Calculated properties

Task: estimate the r2SCAN result for lanthanum(III) phosphate (LaPO4) [P21/c, #14] (remark: without LO-TO splitting).
Answer: top optical phonon 1084 cm⁻¹
Experimentally, LaPO4 (P21/c) has a highest zone-centre phonon of 1092 cm⁻¹ (powder, 295 K, infrared absorption).

Task: estimate the r²SCAN+U result for Ni3Fe4(PO4)6 [P-1, #2] (remark: without LO-TO splitting).
Answer: top optical phonon 1206 cm⁻¹